Computed values

According to r²SCAN+rVV10, KMgCl3 (P63/mmc) has a volume of 25 A^3/atom.
At the DFT (r2SCAN) level, TiCuGe$_2$ (P4/nmm) shows a volume of 15 A^3/atom.
At the DFT (r2SCAN) level, PbOF (P$\bar{4}$m2) shows a volume of 15 A^3/atom.
At the DFT (r2SCAN) level, SrSbF5 (Pbcm) shows a volume of 15 A^3/atom. Experiment gives SrSbF5 (Pbcm) a volume of 15.55 Å³/atom (diffraction).
At the DFT-PBE level, CaMo$_2$P$_2$ (I4/mmm) shows a volume of 18 A^3/atom.
According to r²SCAN+rVV10, ZnBeTe$_2$ (Pmn2$_1$) has a volume of 25 A^3/atom.
At the DFT (r2SCAN) level, Fe$_8$Hg$_2$Al$_3$B$_8$ (Immm) shows a volume of 10 A^3/atom.
According to r²SCAN+rVV10, RbYSe2 (R-3m) has a volume of 30 A^3/atom.
At the DFT (r2SCAN) level, Ba$_3$In(BO$_3$)$_3$ (R$\bar{3}$) shows a volume of 14 A^3/atom.
At the DFT (r2SCAN) level, kyanite-type Al$_2$GeO$_5$ shows a volume of 10 A^3/atom.
According to r²SCAN+rVV10, HfCu2As2 (P-3m1) has a volume of 17 A^3/atom.
According to DFT (r2SCAN), KBaScGe$_2$O$_7$ (P$\bar{1}$) has a volume of 15 A^3/atom.
At the r²SCAN+rVV10 level, BaSbS3 (P21/c) shows a volume of 27 A^3/atom.
At the r²SCAN+rVV10 level, Hg$_2$InTaO$_6$ (R$\bar{3}$) shows a volume of 13 A^3/atom.
According to r²SCAN+rVV10, CdSb2O6 (P-31c) has a volume of 12 A^3/atom.
At the r²SCAN+rVV10 level, CaGe$_2$P$_2$ (R$\bar{3}$m) shows a volume of 20 A^3/atom.
At the DFT-PBEsol level, K2Li3InS4 (P4222) shows a volume of 22 A^3/atom.
According to DFT (r2SCAN), BaSr$_6$O$_2$(O$_2$)$_5$ (C2/m) has a volume of 15 A^3/atom.
At the r²SCAN+rVV10 level, SrTiTeO$_6$ (P312) shows a volume of 14 A^3/atom.
At the r²SCAN+rVV10 level, KAgCa$_2$Cl$_6$ (Pmmn) shows a volume of 25 A^3/atom.
According to DFT (r2SCAN), FeSi$_2$ (Fm$\bar{3}$m) has a volume of 13 A^3/atom. Experimentally, FeSi2 (P4/mmm) has a volume of 12.88 Å³/atom (diffraction).
According to r²SCAN+rVV10, Tl3ICl2 (P4/mmm) has a volume of 30 A^3/atom.
According to DFT (r2SCAN), Na$_2$SnF$_6$ (P4$_2$/mnm) has a volume of 14 A^3/atom.
At the DFT (r2SCAN) level, LuRh$_6$SiP$_3$ (P$\bar{6}$m2) shows a volume of 14 A^3/atom.
According to DFT (r2SCAN), NbCu4Al8H (I4mm) (no spin) has a volume of 13 A^3/atom.
At the DFT (r2SCAN) level, CdSnP2S6 (P-31c) shows a volume of 24 A^3/atom.
According to DFT (r2SCAN), VGa$_4$ (Im$\bar{3}$m) has a volume of 19 A^3/atom.
According to r²SCAN+rVV10, BeTiN$_2$ (P$\bar{3}$m1) has a volume of 10 A^3/atom.
At the DFT (r2SCAN) level, NiCuZn (P4mm) shows a volume of 12 A^3/atom.
At the r²SCAN+rVV10 level, 2H-YCuO2 (P63/mmc) shows a volume of 15 A^3/atom.
According to r²SCAN+rVV10, TiHg (P4/nmm) has a volume of 19 A^3/atom. Experimentally, TiHg (P4/mmm) has a volume of 18.29 Å³/atom (diffraction).
At the DFT (r2SCAN) level, ThRu$_2$B$_2$ (Fddd) shows a volume of 15 A^3/atom.